Simulation summary

According to r2SCAN, Pd2AuAl3 in P4/mmm has a resistivity times mean free path, ρλ (along c) of 10.62 10⁻¹⁶ Ω m². According to vdW-DF2, IrCuLaP2 in I-4m2 (remark: doubtful: it relaxed to a cell whose proportions differ from the given one's by over 8%) has a volume of 19.3 Å³ per atom. At the r²SCAN+SOC level, CdPdAu6 in I4/mmm (at 2 GPa) (remark: doubtful) shows a density of states within about 0.2 eV of the Fermi level of 0.295 states/eV per atom. As measured, SnSe2 (P-3m1) has a volume of 25.64 Å³/atom (diffraction). According to r²SCAN+D3(BJ), tin diselenide in R-3m has a volume of 26.7 Å³ per atom. According to GAM, Fe2Co3Pt in P4mm has a volume of 12.5 Å³ per atom. According to SevenNet-l3i5 (machine-learned potential), Pb2MgSSe2 in Imm2 has an energy of formation of -0.76 eV per atom. According to LDA, CuNiSr2 in R3m (remark: doubtful) has a mean Fermi velocity of 3.785 10⁵ m/s. At the SevenNet-0 (machine-learned potential) level, Ir3Ga2Al in P4/mmm (+0.75% biaxial strain in the (001) plane) shows an energy relative to the unstrained cell of 0.507 meV/atom and a mean in-plane stress, positive in tension of 0.804 GPa. At the LDA level, PbSiO4 in Cmmm shows a volume of 10.5 Å³ per atom. At the PET-OMat-S+D3(BJ) (machine-learned potential) level, SnK2Cl2I4 in C2/m (remark: without LO-TO splitting) shows a top optical phonon of 256 cm⁻¹. According to r²SCAN+D3(BJ)-ATM, CaCs2Te2 in Ibam has a volume of 49.6 Å³ per atom. According to optB86b-vdW, GaAg3La in I4mm has a density of states within about 0.2 eV of the Fermi level of 0.702 states/eV per atom. According to PBEsol, magnesium orthogermanate in Fddd has a mean electron mass of 0.33 electron masses. According to PBEsol, Mn5Mg2STe6 in R3m (remark: not the ground state) has a largest spin moment on one atom of 4.426 μB. According to r²SCAN-L, GaNb in Cmcm has a volume of 16.6 Å³ per atom. At the PBEsol+SOC level, RuTaHf2 in P4/mmm shows a density of states within about 0.2 eV of the Fermi level of 0.891 states/eV per atom. According to HSE06, α′-InAg3 (-0.5% uniaxial strain along [111]) (remark: doubtful: the k-mesh, or the interpolation on it, may be too coarse) has a lowest optical phonon at the zone centre (negative if imaginary) of 91.55 cm⁻¹. When GaP0.25As0.75 (alloy, F-43m) is measured, the band gap is 1.72 eV (film, photoluminescence). According to HSE06, ordered GaP0.25As0.75 in P-4m2 has a calculated smallest direct gap of 1.714 eV. At the PBEsol level, Nb3HfCN3 in I4mm shows an energy of formation of -1.21 eV per atom. At the r2SCAN level, TaLa2NaS5O in P1 shows a volume of 22.4 Å³ per atom. According to PBEsol, In3Zr4Hf2Mg3 in P-1 has a volume of 21.0 Å³ per atom. At the PBEsol level, ordered Mg0.2Cd0.2Zn0.6S in R3m (-2% biaxial strain in the (0001) plane) (remark: without LO-TO splitting) shows a top optical phonon of 405 cm⁻¹. According to r2SCAN, SrBaAsBr in R3m has a volume of 36.2 Å³ per atom. At the PBEsol level, Zn3Pb2S2Se3 in R3m (on the lattice of Hg2Zn3S2Se3) (remark: without LO-TO splitting) shows a top optical phonon of 336 cm⁻¹. According to PBE0, GdAsO4 in I41/amd (+3.38% shear strain between [110] and [001]) has a largest spin moment on one atom of 6.945 μB, an energy relative to the unstrained cell of 2.830 meV/atom and a shear stress of 1.972 GPa. At the MVS level, Ge3Si2C in I-4m2 (+0.5% biaxial strain in the (001) plane) shows a density of states within about 0.2 eV of the Fermi level of 0.013 states/eV per atom. According to r2SCAN, ZnMg2PbSe4 in Pm (remark: without LO-TO splitting) has a top optical phonon of 288 cm⁻¹. According to HSE06, AlAuNb in P-6m2 (on the lattice of HfAuAl) has a lowest optical phonon at the zone centre (negative if imaginary) of 66.91 cm⁻¹. At the MS1 level, ScKSe2 in R-3m shows a volume of 26.8 Å³ per atom. According to r2SCAN, CsRbK2Cl4 in P2/m has an energy of formation of -2.23 eV per atom. According to r²SCAN+SOC, Mo2NbC in Cmcm has a density of states within about 0.2 eV of the Fermi level of 0.571 states/eV per atom. According to MS0, SrMgZn2Ge2 in P-3m1 has a density of states within about 0.2 eV of the Fermi level of 0.169 states/eV per atom.